1. Pb2SeTe in Pm, -1.5% biaxial strain in the (010) plane: GFN1-xTB (tight binding) elastic strain energy 5.689 meV/atom, average of the two in-plane principal stresses (tension taken as positive) -2.219 GPa
2. Ba2LaCu2TlO7 in Pmm2, #25, uniaxial strain ∥ [001]: +1%: PBEsol elastic strain energy 0.553 meV/atom, applied uniaxial stress (σ > 0 for tension) 1.251 GPa
3. nickel monosilicide (NiSi) in F-43m, #216: GFN1-xTB (tight binding) relative energy vs. the Pnma polymorph 51.30 meV/atom
4. W2Mo2SSe7 in Cm, #8: PBEsol hole eff. mass (directional harmonic avg.) 0.854 m₀
5. Mn2AsBr in P3m1, #156, external pressure of 1 GPa: rVV10 volume strain ε_V -4.077 %
6. NaLaTi2O6 in I-42m: PBE (remark: doubtful) hole eff. mass (directional harmonic avg.) 1.984 m₀
7. HfZrSi2O8 in P2, #3: LAK electron band mass 1.64 m₀
8. R8 silicon, +1% biaxial strain parallel to (0001): PBE (remark: without LO-TO splitting) ω_max(Γ) 458 cm⁻¹ [experimental value: unstrained Si (diamond cubic, Fd-3m): highest zone-centre phonon = 520.4 cm⁻¹ (Raman spectroscopy)]
9. Ti4VCN4 in Immm, +1.6% biaxial strain in the (001) plane, other dimensions held: revPBE DOS near E_F (about ±0.2 eV) 0.505 states/eV per atom
10. NbSeTe in P6_3mc, #186: PBE+D3(BJ) (remark: doubtful) DOS near E_F (about ±0.4 eV) 0.764 states/eV per atom
11. Cd3Se2Te in P3m1, #156, P3m1 site ordering, fraction of unlike pairs = 33%: PET-OMat-S (machine-learned potential) V/N 32.0 A^3/atom
12. Na2La2SbCl5 in I4/mmm, at 2 GPa: PBE+D3(BJ) volume strain ε_V -8.348 %
13. MoSSe in P6_3mc, #186: LDA electron band mass 0.53 m₀
14. WGeSi in Cmmm, #65, under biaxial strain of +2.4% in the (001) plane, other dimensions fixed: r²SCAN DOS near E_F (about ±0.2 eV) 0.183 states/eV per atom
15. Cd2ZnS2Se in Imm2, #44: PBE maximum first-shell Se–neighbour separation r_max 2.656 Å
16. B2 PtAl in Pm-3m, #221: PET-OMat-S (machine-learned potential) V/N 14.8 A^3/atom
17. tantalum diselenide (TaSe2), two-dimensional crystal, +1% in-plane biaxial strain: PBEsol mean nearest-neighbour distance 2.595 Å, geometric thickness (center to center of the outermost atoms) 3.319 Å, minimum first-shell distance around Se 2.595 Å, maximum first-shell Se–neighbour separation r_max 2.595 Å
18. Sc2Ge2S5 in P-3m1: rev-vdW-DF2 theoretical E_g 0.94 eV
19. Cs3BrI2 in C2/m, #12, +2% biaxial strain parallel to (010): PBEsol maximum first-shell Br–neighbour separation r_max 3.934 Å, relative change in the (010) interplanar spacing -1.444 %
20. YScIn2N4 in I4/mmm, #139, shear strain of +1.5% between the [001] and [100] directions: PBE elastic strain energy 1.068 meV/atom, τ 1.729 GPa
21. TiPtS4 in P-3m1, #164: LDA (remark: doubtful: it includes the strain energy of another functional's geometry) heat of formation -0.98 eV atom⁻¹
22. HfMoO5 in C2, #5, external pressure of 8 GPa: PBEsol cell parameter a 12.71 Å, unit-cell parameter b 4.756 Å, unit-cell parameter c 5.453 Å, density ρ 7.395 g cm⁻³, mean nearest-neighbour distance 1.866 Å
23. Mg2SnGeO6 in R3, #146, uniaxial strain ∥ [1-100]: -1.6%: rigid-ion Morse (force field) elastic strain energy 2.265 meV/atom, applied uniaxial stress (σ > 0 for tension) -4.276 GPa
24. Zr2Ru2AsP in P-6, #174: r2SCAN+rVV10 theoretical E_g 0.00 eV